Simulation summary

[r²SCAN] η-AuSn4 (space group Ccce), -0.8% uniaxial strain along [001]: lattice constant a = 6.504 Å, lattice constant b = 12.07 Å, lattice constant c = 6.480 Å, density = 8.774 g/cm³, mean distance to the nearest neighbour = 2.890 Å, shortest distance from Au to its first shell of neighbours = 2.890 Å [experiment: AuSn4 (Ccce): a = 6.547, b = 11.757, c = 6.496 Å (X-ray diffraction, on the paper's own axes); unstrained AuSn4 (η, PtSn4 type, Aea2): density = 9.2 g/cm³]
[HSE] CaO2 (space group Immm): lattice constant a = 3.979 Å, lattice constant b = 4.218 Å, lattice constant c = 4.591 Å, density = 3.107 g/cm³, mean distance to the nearest neighbour = 1.787 Å [experiment: CaO2 (I4/mmm): density = 3.23 g/cm³]